{"formula": "gas-phase dissociation ZrCl2(OEt)⁺ → ZrCl2 + OEt⁺ (rearranged)", "xc": "ωB97M-V//ωB97X-D3(BJ)", "remark": "not checked against measurements", "E_diss at 0 K [eV]": 4.43}
{"formula": "neutral Cd atom interacting with a neutral La atom in vacuum", "case": "lowest of the calculated electronic states", "xc": "scalar-relativistic r²SCAN", "E(HOMO) at a distance of 0.35 Å [eV]": -2.89, "E(HOMO) at a distance of 0.4 Å [eV]": -3.69, "E(HOMO) at a distance of 0.45 Å [eV]": -6.17, "E(HOMO) at a distance of 0.5 Å [eV]": -6.56, "E(HOMO) at a distance of 0.6 Å [eV]": -5.37, "E(HOMO) at a distance of 0.7 Å [eV]": -3.93}
{"formula": "Si", "sg": "No. 227", "case": "compression ∥ [100], all other σ_ij = 0", "xc": "RPBE", "remark": "not checked against measurements", "ideal strength in compression (first peak of true stress vs. strain) [GPa]": 11.4, "nominal compressive strain at the stress maximum [%]": 18}
{"formula": "first transition state in the aqueous cleavage of the Ti-O bond of Ti(OH)3-OSi(OH)3 (a cluster model of a silicate of Ti) by HF with H3O⁺", "case": "3 further explicit waters, etchant at 1 mol/L, its parts already together, a path on which the metal first binds the new group; at this point: Ti-F forms and H transfer", "xc": "ωB97M-V/SMD//B3LYP-D4", "Ti-O WBO (bond to leaving group)": 0.77, "IAO atomic charge at the Ti centre [e]": 1.51, "partial charge on the leaving oxygen from intrinsic atomic orbital analysis [e]": -0.92, "Ti-F WBO (bond being formed)": 0.24}
{"formula": "GaP", "sg": "F-43m", "case": "30° Shockley partial, Burgers vector 1/6⟨112⟩, line along ⟨110⟩, glide plane (111), core structure: glide set, with its core atoms paired along the line, dipole array with cores 19 Å apart", "xc": "r2SCAN", "remark": "the same calculation in HSE06 missed its lab check", "HOMO position above bulk E_v, both cores considered, bulk bandgap 1.85 eV [eV]": 0.29, "lowest empty electronic level of the two cores, referenced to the bulk E_v (E_g,bulk = 1.85 eV) [eV]": 1.47}
{"formula": "cubic zinc-blende GaN with 12.5% of the cations substituted by Zn and 12.5% by Zr", "case": "stress-free, Ga₃₆Zn₆Zr₆N₄₈ SQS supercell, one configuration", "xc": "LDA", "remark": "not checked against measurements", "ΔE vs. wurtzite (B4) [meV per formula unit]": 1.4}
{"formula": "In_4/AlN(101̄0) (clean surface)", "case": "non-reacted adsorption configuration", "xc": "rev-vdW-DF2", "remark": "the same calculation in r2SCAN+rVV10 missed its lab check", "energy of the heaped or upright form less the flat-lying form [eV]": 0.61}
{"formula": "the reaction IrF6(g) + 7 AlI3(g) → IrAl(s) + 6 AlFI2(g) + 9/2 I2(g)", "xc": "r²SCAN+rVV10//rev-vdW-DF2", "remark": "this method missed its lab check, putting depositions too far uphill", "ΔE_el for the reaction [eV]": -6.54, "Gibbs reaction energy at 200 °C, all gases at 1 bar each [eV]": -8.34, "Gibbs reaction energy at 300 °C, all gases at 1 bar each [eV]": -8.69, "Gibbs reaction energy at 400 °C, all gases at 1 bar each [eV]": -9.05}
{"formula": "bare TiN(100)", "case": "reaction MoCl5 → MoCl4* + Cl* at a full inhibitor layer of ethanol (bound by EtOH → C2H5O* + ½ H2; 6.7 per nm²), less one molecule per cell,, 1.78 nm² cell, gas at 10 Pa", "xc": "transition-state theory on r²SCAN+rVV10", "remark": "not checked against measurements; from a constrained structure, not a true saddle; with estimated vibrations", "log10 of the frequency factor for reaction of the adsorbed molecule in s⁻¹ at 400 °C": 13.2, "log k (base 10, k in s⁻¹) for the surface reaction from the adsorbed state at 400 °C": 5.3}
{"formula": "Cu₂O(100) with a bridging OH density of 5.6 nm⁻², as a model of the native oxide on Cu", "case": "reaction O-H* + Hf(NMe2)4 → O-Hf(NMe2)3* + HNMe2 (Hf(NMe2)4 = tetrakis(dimethylamido)hafnium) at a full inhibitor layer of ethanol (bound by EtOH + OH* → C2H5O* + H2O; 5.6 per nm²), less one molecule per cell,, 1.43 nm² surface unit cell", "xc": "HSE06-D3(BJ)//r²SCAN+rVV10", "remark": "not checked against measurements", "apparent activation energy relative to the separated reactants [eV]": 0.45, "ΔE‡ (from the adsorbed state) [eV]": 1.18, "final-state energy with products adsorbed, relative to reactants at infinite separation [eV]": -0.10, "E(separated products) − E(separated reactants) [eV]": -0.39}
{"formula": "gas-phase reaction In(iBu)3 → InH(iBu)2 + Me2C=CH2", "xc": "ωB97M-V//PBE0-D3(BJ)", "remark": "not checked against measurements", "molar enthalpy of reaction, Δ_rH_m, at 298 K [kJ mol⁻¹]": 83.2, "ΔG (298 K, 1 bar) [kJ mol⁻¹]": 34, "ΔG (500 K, 1 bar) [kJ mol⁻¹]": -3, "ΔG (700 K, 1 bar) [kJ mol⁻¹]": -41}
{"formula": "Si-terminated fluorite CoSi2(111) under a thin melt-quenched TaN layer", "case": "44 at./nm² overlayer, 2-sample average, terminating plane 0.77 Å above the next (Co) plane as cut, in-plane cell area 147 Å²", "xc": "r2SCAN", "remark": "not checked against measurements; a learned potential made the layer", "k∥-conserving fraction of electron reflection": 0.37, "share of reflected electrons that change band": 0.51}
{"formula": "(111) slab in vacuum with 5 cation layers cleaved from bulk cubic ZrO₂ (space group P4̄3m)", "case": "with 2 adsorbed H₂O per face in a 45 Å² surface unit cell", "xc": "r²SCAN+rVV10", "remark": "not checked against measurements; the film left that phase as it relaxed, and what it became depends on the search; sensitive to the arrangement of H", "abs. face-to-face vacuum-level offset [eV]": 0.23}
{"formula": "Cd", "sg": "No. 194", "case": "(0001) I1 intrinsic stacking fault", "xc": "PBEsol on r²SCAN geometries", "remark": "not checked against measurements", "planar fault energy [mJ/m²]": 33.3}
{"formula": "bare Ru(0001)", "case": "surface Ru atom (bonded to 9 Ru, and to Cl of the adsorbate; level with the adsorbate-free surface's top heavy atom; one of 7 alike) beside the adsorbed product of the step MoOCl4 → MoOCl3* + Cl*, coverage 0.99 per nm²", "xc": "RPBE ΔSCF on r²SCAN+rVV10 geometries", "remark": "its lab check passed, but had no case like this; the product may have lower forms", "Ru 3d5/2 core-level binding energy (CLBE, Fermi-level reference, aligned to one measured peak) [eV]": 279.71, "Ru 3d5/2 CLS relative to the substrate component [eV]": -0.29}
{"formula": "ScAgGe", "sg": "P-62m", "xc": "r2SCAN", "length of lattice vector a [Å]": 6.885, "c-axis length [Å]": 4.028, "measured": "a = 6.865 Å (Guinier powder X-ray diffraction)"}